compound, symmetry, case, functional, average volume per atom [Å^3/atom], observed
Tl2Ag2SiS4, Ibam, -, DFT (r2SCAN), 24, -
orthorhombic BaBe4O5, "Fmm2, orthorhombic", -, DFT (r2SCAN), 11, -
hexagonal Li2Ti3Bi4, "P63/mcm, hexagonal", -, r2SCAN+rVV10, 22, -
monoclinic BaGeSe3, "P21, monoclinic", spin-paired calculation, r2SCAN+rVV10, 30, -
orthorhombic LiAl(CN2)2, "Pnnm, orthorhombic", -, r2SCAN+D4, 10, -
Ba3RhN3, Cmcm, -, DFT (PBEsol), 20, -
trigonal KLiCd2Bi2, "P-3m1, trigonal", -, DFT (r2SCAN), 30, -
rhombohedral Cs2Nb3Sn5Br, "R-3m, rhombohedral", -, DFT (r2SCAN), 36, -
cubic KSrIrH6, "F-43m, cubic", -, DFT (r2SCAN), 13, -
hexagonal Ta3NTe3, "P63/m, hexagonal", -, DFT (r2SCAN), 21, -
tetragonal Na2Li2Cu2Se3, "I4mm, tetragonal", -, hybrid DFT (HSE06), 19, -
cubic ytterbium(II) chloride (YbCl2), "Fm-3m, cubic", -, r2SCAN+rVV10, 24, YbCl2 (Pbca): volume 25.61 Å³/atom (diffraction)
monoclinic K5HfTe3Cl3, "P21/m, monoclinic", -, r2SCAN+rVV10, 33, -
monoclinic Cs2I5Br, "Cm, monoclinic", -, r2SCAN+rVV10, 46, -
KPN2, I-42d, -, DFT (r2SCAN), 12, -
rhombohedral potassium hexafluoroaurate (KAuF6), "R-3, rhombohedral", -, DFT (r2SCAN), 15, KAuF6 (R-3m): volume 14.83 Å³/atom (diffraction)
monoclinic molybdic oxide (MoO3), "P21/c, monoclinic", -, r2SCAN+D4, 13, "MoO3 (Pnma): volume 12.68 Å³/atom (293 K, diffraction)"
tetragonal CaSnH, "P4/nmm, tetragonal", -, DFT (PBEsol), 20, -
rhombohedral RbTlSb2Te4, "R-3m, rhombohedral", -, r2SCAN+rVV10, 35, -
ThHf2W2Al18, Fd-3m, -, DFT (r2SCAN), 17, -
trigonal Cs4PtAu3, "P-3m1, trigonal", -, r2SCAN+rVV10, 38, -
monoclinic Pb2(I2)(CO3)2, "P21/c, monoclinic", -, r2SCAN+rVV10, 19, -
monoclinic RbAsH2, "C2, monoclinic", -, r2SCAN+rVV10, 23, -
orthorhombic rubidium monophosphide (RbP), "P212121, orthorhombic", -, DFT (r2SCAN), 31, -
cubic LaRh3C, "Pm-3m, cubic", -, DFT (r2SCAN), 15, -
orthorhombic Mg2NF, "Pmma, orthorhombic", -, DFT (r2SCAN), 12, Mg2NF (I41/amd): volume 11.00 Å³/atom (diffraction)
monoclinic Na2MgSnS4, "P2/m, monoclinic", -, DFT (r2SCAN), 20, -
trigonal SrBi2O6, "P-31m, trigonal", -, hybrid DFT (HSE06), 16, volume 15.77 Å³/atom (diffraction)
tetragonal Li2PtH4, "P4/mmm, tetragonal", -, r2SCAN+rVV10, 9, -
SrNi2Si2, I4/mmm, -, DFT (PBE), 17, -
orthorhombic LuSI, "Pmmn, orthorhombic", -, vdW-DF-cx, 32, -
ThCu2P2, Pnma, -, DFT (r2SCAN), 17, ThCu2P2 (P-3m1): volume 18.18 Å³/atom (diffraction)